Calculated properties

With HSEsol, we obtain for LaLuSe3 (Pnma) (remark: without LO-TO splitting) a top optical phonon of 212 cm-1. Calculations on Pd2Cl5F3 (Cm) (-2.4% biaxial strain in the (001) plane) with CHGNet 0.3.0 (machine-learned potential) (remark: without LO-TO splitting) yield a top optical phonon of 493 cm-1. Calculations on AlSbO4 (I-4) with PBEsol (remark: without LO-TO splitting) yield a top optical phonon of 888 cm-1. With PBEsol, we obtain for NbNiSn (F-43m) (remark: without LO-TO splitting) a top optical phonon of 224 cm-1. Calculations on MgGa2Te3Se (P1) with SevenNet-l3i5 (machine-learned potential) (remark: without LO-TO splitting) yield a top optical phonon of 245 cm-1. With PBEsol+D3(BJ), we obtain for B3 AlSb (-1% strain applied along the [110] axis) (remark: without LO-TO splitting) a top optical phonon of 332 cm-1. Measurements on unstrained AlSb (F-43m) find a highest zone-centre phonon of 319 cm⁻¹ (infrared reststrahlen reflectivity). Calculations on RhCu2In (P4/mmm) with PBEsol (remark: without LO-TO splitting) yield a top optical phonon of 230 cm-1. With PBEsol, we obtain for Ca2Co2BSi (No. 71) (ε_biax = -2% in the (100) plane) (remark: without LO-TO splitting) a top optical phonon of 869 cm-1. Calculations on Ga4SnSb2Te (I-42m) (at 2 GPa) with LDA (remark: without LO-TO splitting) yield a top optical phonon of 251 cm-1. Calculations on SiC (No. 156) with Vashishta (force field) (remark: without LO-TO splitting) yield a top optical phonon of 1029 cm-1. In experiments on SiC (3-layer polytype, F-43m), the highest zone-centre phonon is 795 cm⁻¹ (Raman). With r2SCAN, we obtain for Li5AgCu4 (Cmmm) (-2.25% uniaxial strain along [100], other dimensions held) (remark: without LO-TO splitting) a top optical phonon of 458 cm-1. With r2SCAN+D3(BJ), we obtain for Li2HfI6 (lithium hafnium iodide) (No. 148) (remark: without LO-TO splitting) a top optical phonon of 240 cm-1. With PBEsol, we obtain for the Ti-Ag compound Ti2Ag (No. 139) (-1% strain applied along the [001] axis) (remark: without LO-TO splitting) a top optical phonon of 299 cm-1. Calculations on CsKAl2Pb2 (P4mm) with SevenNet-0 (machine-learned potential) (remark: without LO-TO splitting) yield a top optical phonon of 208 cm-1. Calculations on the Y-Mg-Al compound YMgAl4 (No. 216) with PBEsol (remark: without LO-TO splitting) yield a top optical phonon of 406 cm-1. Calculations on the Ti-Cu compound TiCu3 (No. 225) with MACE-MPA-0 (machine-learned potential) (remark: without LO-TO splitting) yield a top optical phonon of 241 cm-1.